Ge₂BiSbTe₅ (R3m) by rev-vdW-DF2 → atomic volume 31.3 A^3/atom
cesium gold telluride (CsAuTe) (Pmma), (001) in-plane biaxial strain of -2.4% by PBEsol → longest center-to-vertex distance in the Au coordination polyhedron 2.620 angstrom, εzz (z normal to the (001) plane) 2.406 %
ordered Ba₀.₅Sr₀.₅O (P4/mmm) by PBE → E_f -2.56 eV per atom
iridium tungsten oxide (IrWO₅) (Amm2) by vdW-DF → E_f -1.54 eV per atom
MnCu2Ti2F14 (Cm) by PBE+U → atomic volume 13.7 A^3/atom
CuFeSeTe (R3m) by PET-OMat-S (machine-learned potential) → atomic volume 18.8 A^3/atom
α-lead monoxide (P4/nmm) by PBE+D3(BJ) → me* 0.31 m0
Al₃NPAs (P3m1), (0001) in-plane biaxial strain of +1% by PBEsol (remark: without LO-TO splitting) → highest optical phonon frequency at Γ 664 cm⁻¹
Co3PdMn2 (P3m1), +2.25% shear strain between [0001] and [11-20] by PBEsol → magnetic moment per atom 0.88 μB per atom
Rb2SnPbI6 (P4/mmm) by PBEsol → atomic volume 47.4 A^3/atom
Co-Sn compound CoSn (Pm3̄m) by LDA → magnetic moment per atom 0.22 μB per atom
ordered In₀.₅Ga₀.₅P₀.₇₅As₀.₂₅ (R3m) by r2SCAN → calculated Eg 0.62 eV
Pd-Au-Sn compound PdAuSn₈ (C222) by PBE → shear modulus (VRH average) 19.31 GPa, Hill Young's modulus EH 51.57 GPa
Ga-Pt compound Ga₂Pt (P4/mmm) by PBEsol → atomic volume 17.7 A^3/atom [lab value: Ga2Pt (Fm-3m): volume 17.21 Å³/atom (diffraction)]
Ba2ZrTe4 (I4/mmm), -2.4% biaxial strain in the (001) plane by PBE (remark: doubtful) → DOS within ~0.2 eV of EF 0.084 states/eV per atom
LaPd2Ge2 (I4/mmm) by PBE → atomic volume 20.1 A^3/atom
Ti3CrN4 (Pm-3m) by SevenNet-l3i5 (machine-learned potential) → atomic volume 9.5 A^3/atom
tantalum titanium nitride (TaTiN₂) (P6̄m2) by BLYP → DOS within ~0.4 eV of EF 0.588 states/eV per atom, max. atomic spin moment ms 0.000 μ_B
PtIr2NiSi4 (Pm) by PBE → E_f -0.66 eV per atom
Zn2GaIn3O8 (R-3m), +2.4% biaxial strain in the (0001) plane by r2SCAN → calculated smallest valence-to-conduction band gap at the same k-point 1.837 eV
ordered Mg₀.₅Cd₀.₅Te (R3m), +1.5% biaxial strain in (0001), no Poisson relaxation by GLLB-SC → mh* (harmonic average over directions) 0.313 m0
2H-CuGaO2 (P63/mmc) by PBEsol → calculated Eg 0.96 eV [lab value: CuGaO2 (phase not stated): optical gap 3.6 eV (direct absorption edge, at F and L points)]
zirconium vanadium nitride (ZrVN₂) (P4/mmm) by PBE → DOS within ~0.2 eV of EF 0.708 states/eV per atom, mean Fermi velocity ⟨vF⟩ 3.871 10⁵ m/s
ordered InCl₀.₇₅Br₀.₂₅ (P4/mmm), under 1.5 GPa pressure by optB88-vdW (remark: doubtful) → me* 0.17 m0